First-principles data

[rev-vdW-DF2+SOC] Heusler MnCo2Ge: density of states within about 0.2 eV of the Fermi energy = 0.312 states/eV per atom, largest on-site spin moment = 2.999 μ_B, magnitude of the largest atomic orbital magnetic moment = 0.029 μ_B [experimental value: ordered moment 3.25 μB (for Mn, XMCD)]
[LDA] SrPdGe3 (I4mm): density of states within about 0.2 eV of the Fermi energy = 0.354 states/eV per atom